Simulation summary

Formula & Space group & System & Method & Remark & Result & observed \\
\hline
LiNaK$_{2}$Se$_{2}$ & No. 115 & - & PET-MAD-S 1.6 (machine-learned potential) & - & formation energy per atom -1.35 eV/atom & - \\
ReTiMo2Te8 & Pmm2 & - & HSE06 & doubtful: the cells may be in different spin or electronic states, so their differences needn't come from the stated change & magnetic moment 0.03 Bohr magnetons per atom & - \\
ordered Cd$_{0.25}$Hg$_{0.75}$Te & No. 121 & at 1 GPa & LDA & without LO-TO splitting & top zone-centre optical mode 165 1/cm & - \\
AlZnScO$_{4}$ & No. 160 & - & rigid-ion Morse (force field) & - & volume per atom 10.7 Å³/atom & - \\
CuBTe2 & I-42d & - & GGA-PBEsol & doubtful & ⟨ε$_{∞}$⟩ 12.41; long-wavelength refractive index n$_{∞}$ averaged over polarisation directions 3.523 & - \\
Ir$_{3}$Nb & No. 194 & - & mBEEF & - & formation energy per atom -0.68 eV/atom & - \\
chalcopyrite magnesium germanium phosphide & - & +2.25% shear strain between [100] and [001] & HSE06 & - & calculated energy band gap 2.07 eV & unstrained MgGeP2 (sphalerite, F-43m): band gap = 2.0 eV \\
TaBa$_{2}$RbO$_{5}$ & No. 71 & +0.8% biaxial strain in the (010) plane & r²SCAN & - & strain energy per atom 1.451 meV/atom; direction-averaged in-plane stress σ$_{ip}$ (positive for tension) 1.613 GPa & - \\
aluminum tantalate & No. 13 & - & HSE06+BSE & - & binding energy E$_{b}$ of the lowest-energy direct exciton 0.762 eV; first bright exciton energy E$_{X}$ 4.828 eV; n$_{BSE}$(589 nm) 2.198 & - \\
aluminum monotelluride & No. 160 & at 2 GPa & rev-vdW-DF2 & - & calculated lowest direct bandgap 1.603 eV & - \\
PdMoZr$_{2}$ & No. 123 & - & revTPSS & - & formation energy per atom -0.40 eV/atom & - \\
FeSi-type ruthenium monosilicide & - & +1% uniaxial strain along [110] & GGA-PBEsol & without LO-TO splitting & top zone-centre optical mode 447 1/cm & - \\
TaW$_{3}$ & No. 223 & - & GGA-PBEsol & - & volume per atom 16.4 Å³/atom & - \\
InAgNi & No. 74 & - & r²SCAN & - & calculated energy band gap 0.00 eV & - \\
open-framework silicon (Si24) & No. 63 & -1.6% uniaxial strain along [010] & GFN1-xTB (tight binding) & - & calculated lowest direct bandgap 0.478 eV & unstrained Si (Cmcm): smallest direct gap = 1.51 eV (single crystal, optical absorption) \\
GaInCu$_{2}$S$_{4}$ & No. 82 & +1.5% uniaxial strain along [110] & LDA & - & volume per atom 19.2 Å³/atom & - \\